Task: estimate the PBEsol+DMFT result for Cs₂PdS₂ (cesium palladium sulfide) (space group Immm).
Answer: largest local d moment surviving at long times in the paramagnet 0.021 Bohr magnetons and maximum equal-time d-shell moment 0.789 Bohr magnetons

Q: What does WC give for MgZn₂CdTe₄ (magnesium zinc cadmium telluride) (space group Pm)?
A: The E_f is -0.41 eV per atom.

Task: estimate the DFT (LDA) result for La₂Y₂PSbBi₂ (space group P2/m) ((100) in-plane biaxial strain of -2.4%).
Answer: electronic density of states near the Fermi level (within about 0.2 eV) 0.176 states/eV per atom, ΔE vs. the undeformed cell 10.34 meV/atom and avg. in-plane stress (+ = tension) -2.388 GPa

Q: What does N12-SX give for GeCrTe₃ (space group R-3)?
A: The largest local spin magnetic moment μ_spin is 2.962 Bohr magnetons.
In experiments on it, the ordered moment is 3 μB (layered van der Waals crystal, ferromagnetic, single crystal, for Cr, 10 K, magnetization).

Task: estimate the DFT (LDA) result for Sr2IrPdN2 (space group Pmmm).
Answer: E_f -0.76 eV per atom

Q: What does WC give for YGaSe₂ (yttrium gallium selenide) (space group R-3m)?
A: The bulk modulus B is 45 GPa.

Task: estimate the DFT-HSE06 result for the Ti-Zr-Ni compound Ti₂ZrNi (space group P4/mmm).
Answer: E_f -0.10 eV per atom

Q: What does DFT-r2SCAN give for RbAgO2 (space group C2/c)?
A: The static εr is 6.2.

Q: What does DFT-r2SCAN give for the Zr-Pt-Pd compound Zr₆PtPd (space group Pm-3)?
A: The electronic density of states near the Fermi level (within about 0.2 eV) is 1.104 states/eV per atom.

Q: What does DFT-HSE06 give for Al2PAs (space group Pmc21) (on the lattice of Al2PSb)?
A: The computed band gap is 2.32 eV.

Task: estimate the DFT-PBEsol result for the Pt-Cd-Ga compound Pt₂CdGa₂ (space group P-3m1).
Answer: electronic density of states near the Fermi level (within about 0.2 eV) 0.356 states/eV per atom

Task: estimate the rVV10 result for 1T-PdSe₂ (at a pressure of 1 GPa) (remark: without LO-TO splitting).
Answer: highest phonon wavenumber at q = 0 (without LO–TO splitting) 210 cm⁻¹
As measured, PdSe2 (orthorhombic puckered pentagonal layered, Pbca) at ambient pressure has a highest zone-centre phonon of 271.5 cm⁻¹ (300 K, Raman).

Task: estimate the DD-r²SCANH+SOC result for Pb₆S₂TeSe₃ (space group Amm2) (remark: doubtful: the k-points may have missed a band edge, or a crossing of bands).
Answer: computed band gap 0.23 eV

Task: estimate the DFT-r2SCAN result for the Tl-Sn compound Tl₇Sn₃ (space group C2/m).
Answer: electronic density of states near the Fermi level (within about 0.2 eV) 0.410 states/eV per atom

Q: What does DFT-r2SCAN give for the Hf-Ru-Ir-Al compound HfRuIrAl (space group F-43m) (under uniaxial strain of +2% in the [111] direction)?
A: The ΔE vs. the undeformed cell is 5.760 meV/atom and the axial stress under uniaxial loading (tensile positive) is 6.042 GPa.

Q: What does DFT-r2SCAN give for the Pt-Au compound Pt₃Au (space group Cmmm)?
A: The room-temperature resistivity is 9.9 uOhm cm.